At the r²SCAN level, Ag1 Cu2 Sb1 Te4 (I-42m, No. 121) (+0.75% biaxial strain in the (110) plane) shows a cell length a of 6.223 Å, a unit-cell parameter c of 12.31 Å, a mass per unit volume of 6.040 g/cm³, a nearest-neighbor distance averaged over all atoms of 2.631 Å, a minimum distance from Te to its nearest neighbors of 2.571 Å and a d_max from Te to its first coordination shell of 2.831 Å.

According to r²SCAN, strontium tantalum oxide (Sr2Ta2O7) (Cmcm, No. 63) (at 5 GPa) has a cell length a of 3.936 Å, a b-axis lattice constant of 26.77 Å, a unit-cell parameter c of 5.642 Å, a mass per unit volume of 7.252 g/cm³, a nearest-neighbor distance averaged over all atoms of 2.025 Å and a minimum distance from O to its nearest neighbors of 1.848 Å. In the lab, Sr2Ta2O7 (Cmcm) shows a = 3.938, b = 27.199, c = 5.693 Å (on the paper's own axes).

At the r²SCAN level, strontium tin telluride (SrSn2Te3) (C2/m, No. 12) shows a cell length a of 7.951 Å, a b-axis lattice constant of 13.86 Å, a unit-cell parameter c of 4.595 Å, a mass per unit volume of 5.687 g/cm³, a nearest-neighbor distance averaged over all atoms of 3.213 Å and an average distance between Te and its 6 nearest neighbours of 3.255 Å.

At the r2SCAN+D3(BJ) level, downeyite (SeO2) (-1% biaxial strain in the (001) plane) shows a cell length a of 8.246 Å, a unit-cell parameter c of 5.078 Å, a mass per unit volume of 4.270 g/cm³, a nearest-neighbor distance averaged over all atoms of 1.688 Å, a minimum distance from Se to its nearest neighbors of 1.629 Å and a d_max from Se to its first coordination shell of 1.804 Å. In experiments on unstrained SeO2 (selenolite, tetragonal, P42/mbc), the density is 4.161 g/cm³ (299 K, X-ray diffraction). In experiments on unstrained SeO2 (tetragonal, P42/mbc), a = 8.35, c = 5.05 Å.

According to r²SCAN, zinc sulfide (ZnS) (P3m1, No. 156) has a cell length a of 3.808 Å, a unit-cell parameter c of 24.94 Å, a mass per unit volume of 4.133 g/cm³, a nearest-neighbor distance averaged over all atoms of 2.333 Å, a minimum distance from S to its nearest neighbors of 2.332 Å and a d_max from S to its first coordination shell of 2.338 Å. When ZnS (phase not stated) is measured, the density is 4.079 g/cm³ (300 K).

According to r²SCAN, wurtzite BP (P63mc, No. 186) has a cell length a of 3.191 Å, a unit-cell parameter c of 5.295 Å, a mass per unit volume of 2.972 g/cm³, a nearest-neighbor distance averaged over all atoms of 1.959 Å and an average distance between B and its 4 nearest neighbours of 1.965 Å. As measured, BP (sphalerite, F-43m) has a density of 2.89 g/cm³ (300 K, pycnometry).

At the r²SCAN level, cobalt silicide (Co5Si) (Amm2, No. 38) shows a cell length a of 4.055 Å, a b-axis lattice constant of 7.408 Å, a unit-cell parameter c of 4.276 Å, a mass per unit volume of 8.345 g/cm³, a nearest-neighbor distance averaged over all atoms of 2.444 Å and an average distance between Si and its 12 nearest neighbours of 2.466 Å.

At the r²SCAN level, the Sc-Ni-Zn compound Sc2NiZn3 (R-3m, No. 166) shows a cell length a of 5.095 Å, a unit-cell parameter c of 12.53 Å, a mass per unit volume of 6.094 g/cm³ and a nearest-neighbor distance averaged over all atoms of 2.695 Å.

According to r²SCAN, gallium aluminum nitride (GaAl3N4) (P-4m2, No. 115) has a cell length a of 3.115 Å, a unit-cell parameter c of 8.787 Å, a mass per unit volume of 4.025 g/cm³, a nearest-neighbor distance averaged over all atoms of 1.898 Å, a minimum distance from Al to its nearest neighbors of 1.887 Å and a d_max from Al to its first coordination shell of 1.896 Å.

At the HSE level, strontium platinum oxide (SrPtO3) (Imma, No. 74) (+1% biaxial strain in the (100) plane) shows a cell length a of 5.446 Å, a b-axis lattice constant of 7.941 Å, a unit-cell parameter c of 5.757 Å, a mass per unit volume of 8.822 g/cm³, a nearest-neighbor distance averaged over all atoms of 2.108 Å and a minimum distance from Pt to its nearest neighbors of 2.028 Å.

At the r²SCAN level, SiO2 (P6322) shows a cell length a of 5.036 Å, a unit-cell parameter c of 8.565 Å, a mass per unit volume of 2.121 g/cm³, a nearest-neighbor distance averaged over all atoms of 1.606 Å, a minimum distance from O to its nearest neighbors of 1.602 Å and a d_max from O to its first coordination shell of 1.611 Å. As measured, it has a = 5.01 Å (β-tridymite (intermediate)). As measured, SiO2 (hexagonal) has a density of 2650 kg/m³ (298 K).

According to r²SCAN, tantalum molybdenum boride (TaMoB2) (Amm2, No. 38) has a cell length a of 3.117 Å, a b-axis lattice constant of 3.227 Å, a unit-cell parameter c of 8.553 Å, a mass per unit volume of 11.53 g/cm³ and a nearest-neighbor distance averaged over all atoms of 2.112 Å.

At the r²SCAN level, N2 Si1 Zn1 (I-42d, No. 122) (at 15 GPa) shows a cell length a of 4.351 Å, a unit-cell parameter c of 8.134 Å, a mass per unit volume of 5.240 g/cm³, a nearest-neighbor distance averaged over all atoms of 1.786 Å and an average Zn-site bond length (4 nearest neighbors) of 1.989 Å.

According to r²SCAN, YRhTe (F-43m) has a cell length a of 6.504 Å, a mass per unit volume of 7.712 g/cm³ and a nearest-neighbor distance averaged over all atoms of 2.816 Å.

According to r²SCAN, Nb2C (P-3m1) has a cell length a of 3.133 Å, a unit-cell parameter c of 4.983 Å, a mass per unit volume of 7.754 g/cm³, a nearest-neighbor distance averaged over all atoms of 2.197 Å and a smallest separation between any niobium atom and another atom of 2.197 Å. Experimentally, it has a = 3.128, c = 4.974 Å (Mo2C type, pseudohexagonal) and a density of 7.85 g/cm³ (Mo2C type, x-ray).

At the r²SCAN level, the Ba-In-Ga compound BaIn2Ga2 (I4/mmm, No. 139) (+1.2% biaxial strain in the (110) plane) shows a cell length a of 4.799 Å, a unit-cell parameter c of 11.44 Å, a mass per unit volume of 6.386 g/cm³, a nearest-neighbor distance averaged over all atoms of 2.896 Å, a minimum distance from Ba to its nearest neighbors of 3.599 Å and a d_max from Ba to its first coordination shell of 3.732 Å.